Calculated properties

DFT (PBE) run on MgNiO₂ in P3m1 finished: highest spin moment of any atom = 1.581 μB
PET-OMAD-S (machine-learned potential) run on hcp Zn in P63/mmc, at 8 GPa (remark: doubtful: it relaxed to a cell whose proportions differ from the given one's by over 8%) finished: cell volume per atom = 12.9 Å³ per atom; vs observed: Zn (P63/mmc) at ambient pressure: volume 15.21 Å³/atom (diffraction)